Simulation summary

Compound, Symmetry, Case, Method, Remark, Result, experiment
C18H12Lu2O14, "P-1, triclinic", -, r2SCAN+rVV10, -, volume per atom 10.4 Å^3/atom, "volume = 10.74 Å³/atom (295 K, diffraction)"
FeLaN3, "P-1, triclinic", "V_Fe^{0}, in the iron-rich limit", DFT-r2SCAN, -, E_f 1.06 eV, -
NSn3Zr5(10-10) slab, "P63/mcm, hexagonal", "Sn-terminated, with Zr beneath", DFT-r2SCAN, -, mean of the two principal surface stresses (tension positive) 3.3 N/m, -
STeU(100) slab, "Pnma, orthorhombic", "Te-terminated, with S beneath", DFT-r2SCAN, -, site-projected magnetic moment of the outermost U atoms 2.06 μ_B, -
gamma-BLiO2, -, Cl_O, r2SCAN with HSE06 band edges, -, FWHM at 300 K of the luminescence from hole capture by a centre of charge -1 1.35 eV, -
Co2InY2(001) slab, "Cmmm, orthorhombic", "terminated by a half layer of Y, with Co2In beneath", DFT-r2SCAN, -, vertical relaxation of surface yttrium (negative towards the centre of the slab) -0.29 Å, -
Bi2S2Te, "R3m, rhombohedral", "S_Te, in the growth regime where the defect forms most readily", r2SCAN+rVV10 with HSE06 band edges, -, formation energy with the Fermi level at midgap 0.07 eV, -
ordered GeSe0.875S0.125, "P-1, triclinic", "V_Se, 2i Wyckoff site with reduced coordinates (0.39, 0.41, 0.65)", r2SCAN+rVV10 with HSE06 band edges, further charges may be stable, ZPL of the conduction-band-to-defect transition (initial charge state +2) 0.92 eV; reorganisation energy λ for electron capture by a centre of charge +2 0.45 eV; average vibrational quantum for electron capture by a centre of charge +2 9 meV; lower-bound estimate of the Huang–Rhys parameter S for electron trapping in charge state +2 47.5; classical activation energy for non-radiative electron capture by a centre of charge +2 0.12 eV; peak photon energy emitted if electron capture by the +2 charge state is radiative 0.47 eV, -
Si, -, P_Si-Si_i associate, DFT-r2SCAN, P_Si–Si_i(+1) has rearranged away from the named sites, binding energy (> 0 is attractive) for (P_Si-Si_i)^{+} formed from P_Si^{+} + Si_i^{0} 0.71 eV, -
pyrite-type N2Si, -, S_N, DFT-HSE06, further charges may be stable, trap level Et − Ev (-/+) 4.33 eV; trap depth Ec − Et (-/+) 2.40 eV, -
Ge6Mn6Y(10-11) slab, "P6/mmm, hexagonal", "terminated by a half layer of Y, with Ge beneath", DFT-r2SCAN, -, surface formation energy 1.54 J/m2, -
AgBrHgS, "Pmma, orthorhombic", -, r2SCAN+rVV10, -, volume per atom 26.1 Å^3/atom, volume = 26.49 Å³/atom (diffraction)